Calculated properties

potassium hexafluoroaurate [R3̄m, No. 166] / GGA-PBEsol (remark: doubtful) / average nearest-neighbor distance ⟨d_NN⟩: 2.040 Å / mean distance between the gold site and the 6 closest atoms: 1.917 Å
zinc-blende aluminum arsenide, biaxially strained by -0.8% in the (111) plane / PBE+D3 / V/N: 22.9 Å^3/atom [expt.: unstrained AlAs (F-43m): volume 22.67 Å³/atom (diffraction)]
C54 titanium disilicide [Fddd, No. 70] / GGA-PBEsol / DOS within ~0.2 eV of E_F: 0.370 states/eV per atom / G_VRH: 122.0 GPa / VRH Young's modulus: 289.4 GPa / Poisson's ratio (Voigt–Reuss–Hill average): 0.185 / longitudinal sound speed in the polycrystalline material: 8.699 km s⁻¹ / speed of sound (shear waves, polycrystal): 5.405 km s⁻¹ [expt.: shear modulus 116.9 GPa (single crystal, Hill average of Nakamura's measured elastic constants), Young's modulus 255.6 GPa (orthorhombic), Poisson's ratio 0.188 (single crystal, Hill average of Nakamura's measured elastic constants), longitudinal speed of sound 8.63 km/s (at room temperature, from the elastic constants, on a single crystal), transverse speed of sound 5.345 km/s (single crystal, Hill average of Nakamura's measured single-crystal elastic constants)]
NbHf₂CN₂ [P3m1, No. 156] / PET-OMat-S (machine-learned potential) / K_0: 251 GPa
Ga₄PN₃ [P4̄3m, No. 215] / GGA-PBEsol / longitudinal sound speed in the polycrystalline material: 6.832 km s⁻¹ / speed of sound (shear waves, polycrystal): 3.861 km s⁻¹ / θ_D^el: 539.2 K
V₂TaCN₂ [P3m1, No. 156] / PET-MAD-S 1.6 (machine-learned potential) / heat of formation: -1.01 eV/atom
rock-salt YAs [Fm-3m], -3% biaxial strain in the (001) plane / GGA-PBEsol / phonon resistivity ρ_ph perpendicular to c at T = 300 K: 15.63 μΩ cm / phonon-limited electrical resistivity ρ_c at 300 K: 19.52 μΩ cm / electron-phonon coupling parameter: 0.111 / electron mean free path at 300 K: 30.62 nm
rock-salt CaO [Fm-3m], at 15 GPa / PBE0 / calculated bandgap energy: 6.39 eV [expt.: CaO (Fm-3m) at ambient pressure: band gap 7.0 eV]
fluorite-type cobalt disilicide [Fm3̄m, No. 225], under 15 GPa / r²SCAN / room-temperature resistivity: 7.2 μΩ cm [expt.: CoSi2 (Fm-3m) at ambient pressure: resistivity 17.2 μΩ cm (single crystal, 298 K, high residual resistivity from defects)]
In [I4/mmm] / GGA-PBEsol / DOS within ~0.4 eV of E_F: 0.425 states/eV per atom
cristobalite-type boron arsenate [I4̄, No. 82], under 5 GPa / mBJ (remark: doubtful) / hole conductivity effective mass (directional harmonic mean): 4.000 m₀
B2 IrAl [Pm-3m] / GGA-PBEsol / Poisson's ratio (Voigt–Reuss–Hill average): 0.324 / longitudinal sound speed in the polycrystalline material: 5.284 km s⁻¹ / speed of sound (shear waves, polycrystal): 2.696 km s⁻¹ / θ_D^el: 379.2 K
zinc-blende GaAs [F-43m], +2.25% shear strain between [110] and [001] / GW (G0W0 from PBE) / calculated bandgap energy: 0.75 eV [expt.: unstrained GaAs (zincblende, F-43m): band gap 1.43 eV]
HfZr₂TiN₄ (hafnium zirconium titanium nitride) [I4̄m2, No. 119] / GGA-PBE / DOS within ~0.2 eV of E_F: 0.364 states/eV per atom
LaNi₂P₂ (lanthanum nickel phosphide) [I4/mmm, No. 139] / GGA-PBEsol / V/N: 14.9 Å^3/atom [expt.: volume 15.47 Å³/atom (diffraction)]
AlInP₂ (aluminum indium phosphide) [P4̄m2, No. 115] / GGA-PBEsol / K_0: 77 GPa
MgHgS₂ (magnesium mercury sulfide) [P4̄m2, No. 115] / PET-OMat-S (machine-learned potential) (remark: without LO-TO splitting) / top zone-centre optical mode: 332 cm⁻¹
half-Heusler NiScSb [F4̄3m, No. 216] / WC / V/N: 18.3 Å^3/atom
titanium [P6/mmm, No. 191], under 12 GPa / GGA-PBE / DOS within ~0.2 eV of E_F: 0.939 states/eV per atom / mean Fermi speed: 2.436 10⁵ m/s / isotropically averaged Drude plasma energy: 3.580 eV / bare in-plane plasma frequency ω_p,ab: 3.557 eV / intraband plasma energy for polarisation parallel to the c axis: 3.627 eV / bulk resistivity × MFP, directional mean: 12.18 10⁻¹⁶ Ω m² [expt.: Ti (P63/mmc) at ambient pressure: plasma energy 2.52 eV (Drude fit by eye to infrared optical constants)]
K₄CdSb₂ (potassium cadmium antimonide) [R3̄m, No. 166] / DFT-LDA / electron band mass: 0.22 m₀
NaCl-type sodium hydride / GGA-PBEsol / a-axis length: 4.792 Å / calculated density: 1.449 g/cm^3 / average nearest-neighbor distance ⟨d_NN⟩: 2.396 Å / shortest Na–neighbor distance in the first coordination shell: 2.396 Å / maximum first-shell bond length around sodium: 2.396 Å [expt.: a = 4.89 Å (rock salt), density 1.396 g/cm³ (rock-salt)]
KRh2P2 [I4/mmm] / GGA-PBEsol / elastic stiffness constant C33: 56.72 GPa / elastic stiffness constant C44: 19.84 GPa / Poisson's ratio (Voigt–Reuss–Hill average): 0.239 / longitudinal sound speed in the polycrystalline material: 4.603 km s⁻¹ / speed of sound (shear waves, polycrystal): 2.695 km s⁻¹ / θ_D^el: 330.9 K
TiSiC₂ [P4̄m2, No. 115], biaxially strained by -0.8% in the (110) plane / DFT-LDA / strain energy E_s: 0.896 meV atom⁻¹ / mean in-plane stress (negative in compression): -1.598 GPa
InAlO₃ (indium aluminum oxide) [R3m, No. 160], biaxially strained by +1.2% in the (0001) plane / MACE-MPA-0 (machine-learned potential) / strain energy E_s: 3.173 meV atom⁻¹ / mean in-plane stress (negative in compression): 3.694 GPa
BAl₂As₂Sb [I4̄m2, No. 119] / GGA-PBEsol / heat of formation: 0.08 eV/atom
Heusler AlRu₂Ti / r²SCAN (remark: doubtful: it includes the strain energy of another functional's geometry) / heat of formation: -0.82 eV/atom
TaRhCo₂ intermetallic [P4/mmm, No. 123] / DFT-LDA / V/N: 12.2 Å^3/atom
GaBNAs [P6̄m2, No. 187], biaxially strained by +1% in the (0001) plane / r²SCAN+rVV10 / strain energy E_s: 5.291 meV atom⁻¹ / mean in-plane stress (negative in compression): 5.204 GPa
NbRuPtCu intermetallic [P4mm, No. 99] / DFT-LDA / V/N: 14.3 Å^3/atom
NaNCO [R3m], +1.2% biaxial strain in the (0001) plane / HSEsol / calculated bandgap energy: 5.87 eV
zinc-blende ZnS [F-43m], -1% uniaxial strain along [111] / Stillinger-Weber (force field) / V/N: 19.7 Å^3/atom [expt.: unstrained ZnS (F-43m): volume 20.51 Å³/atom (diffraction)]
Nb4Al2CN [P-3m1] / r²SCAN / V/N: 14.2 Å^3/atom